First-principles data

Formula	Symmetry	Case	experiment	Functional	Cell volume per atom [Å3/atom]
trigonal VW4S8Cl2	P-3m1, no. 164	-	-	r2SCAN+rVV10	18.4
orthorhombic AgAlTeSe	I2_12_12_1, no. 24	-	-	HSEsol	26.8
cubic RbMoO3	Pm-3m, no. 221	-	-	r2SCAN meta-GGA	12.5
orthorhombic NiPt3O6	Cmmm, no. 65	-	-	r2SCAN+U	11.2
Cs2SrI4	I-42d	-	-	r2SCAN+rVV10	45.6
rhombohedral InF3	R-3c, no. 167	-	volume 15.19 Å³/atom (diffraction)	r2SCAN+U+rVV10	14.0
orthorhombic YFeB4	Cmmm, no. 65	no spin	-	r2SCAN meta-GGA	9.4
rhombohedral Y2Ni17	R-3m, no. 166	-	-	DFT (PBE)	12.6
CsNpO4	Cmcm	-	-	DFT (PBE)	20.5
LuTaO4	P21	-	LuTaO4 (P2/c): volume 11.92 Å³/atom (diffraction)	r2SCAN meta-GGA	11.2
tetragonal KNa2CuO2	I4mm, no. 107	-	-	r2SCAN meta-GGA	16.8
trigonal CaZn2As2	P-3m1, no. 164	-	volume 21.03 Å³/atom (diffraction)	DFT (PBE)	21.4
monoclinic Y3IrI3	P2_1/m, no. 11	-	-	r2SCAN meta-GGA	33.0
NaNbO3	Pmc21	-	volume 12.28 Å³/atom (diffraction)	DFT (PBE)	12.3
orthorhombic K2SrCdBi2	Pmc2_1, no. 26	-	-	r2SCAN+rVV10	34.9
tetragonal Mg9Cr2Sb2Se7	I4/mmm, no. 139	-	-	r2SCAN+rVV10	20.7
tetragonal LiInSn2	P4_32_12, no. 96	-	-	r2SCAN meta-GGA	25.4
triclinic LiGdCuI5	P-1, no. 2	-	-	r2SCAN meta-GGA	37.3
orthorhombic Al3AsP2	Cmc2_1, no. 36	-	-	r2SCAN meta-GGA	21.2
hexagonal LiPt3B	P-62m, no. 189	-	volume 13.63 Å³/atom (diffraction)	r2SCAN meta-GGA	13.8
tetragonal CaBe2Ge2	P4/nmm, no. 129	-	volume 16.03 Å³/atom (diffraction)	r2SCAN meta-GGA	15.8
tetragonal ZrTa2WOs2	P4/mmm, no. 123	-	-	r2SCAN meta-GGA	16.8
monoclinic LiAgCuO2	C2/m, no. 12	-	-	r2SCAN meta-GGA	11.0
CuSi2P3	Cc	no spin	-	r2SCAN meta-GGA	17.8
Pd5PtCu2	P4/nmm	-	-	r2SCAN meta-GGA	14.2
tetragonal RbAg2SbTe4	I-42m, no. 121	-	-	r2SCAN+rVV10	35.0
cubic Ca3Sc2Si3O12	Ia-3d, no. 230	-	volume 11.40 Å³/atom (diffraction)	r2SCAN meta-GGA	11.5
hexagonal Mg2VB6	P6/mmm, no. 191	-	-	DFT (PBE)	8.8
monoclinic CsSe3Cl	P2, no. 3	-	-	r2SCAN meta-GGA	36.3
hexagonal SrAgP	P-6m2, no. 187	-	SrAgP (P63/mmc): volume 23.09 Å³/atom (diffraction)	HSE06 hybrid DFT	23.7
orthorhombic LiPbInO4	Imma, no. 74	-	-	r2SCAN meta-GGA	13.6
monoclinic LiVP2O7	P2_1, no. 4	-	-	r2SCAN+U	11.8